Zn₃LiIr₂Mg₂ [C222, #21]
functional: DFT-PBEsol
volume: 14.2 Å³/atom

CuLaCa₂ [P4mm, #99]
functional: PET-MAD-S 1.6 (machine-learned potential)
volume: 31.8 Å³/atom

BaS [P6₃/mmc, #194]
functional: DFT-r2SCAN
volume: 32.6 Å³/atom
expt.: BaS (Fm-3m): volume = 32.58 Å³/atom (diffraction)

Ba3AsPS8 [P3m1]
functional: PBEsol+D3(BJ)
volume: 24.4 Å³/atom

BiCd₂Ag₃O₆ [C2/m, #12]
functional: MACE-MPA-0 (machine-learned potential)
volume: 16.6 Å³/atom

GaMo₃B₃ [Imm2, #44]
functional: SevenNet-0 (machine-learned potential)
volume: 11.6 Å³/atom

Ag₂Cs₃Cl₃I₂ [I4/mmm, #139]
functional: DFT-HSE06
volume: 42.3 Å³/atom

K₂Fr₄I₃Cl₃ [P3̄m1, #164]
functional: DFT-PBEsol
volume: 45.4 Å³/atom

Nb3V3CoRh [R3]
functional: PET-OMat-S (machine-learned potential)
volume: 15.0 Å³/atom

Al₃NiPt [P2₁/m, #11]
functional: SG4
volume: 14.7 Å³/atom

Al₄Ag₃Ni₅Ti₄ [P4̄3m, #215]
functional: DFT-r2SCAN
volume: 14.0 Å³/atom

AuAgK₂S₂ [C2/m, #12]
functional: DFT-HSE06
volume: 28.1 Å³/atom

W₃B₂ [P4/mbm, #127]
functional: DFT-PBEsol
volume: 11.4 Å³/atom

AgAl7 [R-3m]
functional: r²SCAN+D3(BJ)-ATM
volume: 15.9 Å³/atom

Al₃Co₂Ti₃ [P6̄2m, #189]
functional: DFT-r2SCAN
volume: 14.5 Å³/atom

InY₃Bi₄O₁₂ [P1, #1]
functional: MACE-MPA-0 (machine-learned potential)
volume: 15.6 Å³/atom